How well do first-principles methods describe EuCuGa3 (I4mm)?

Volume. Calculations give 18.74 Å³/atom with DFT (r2SCAN). Experiment gives 19.39 Å³/atom (293 K, diffraction).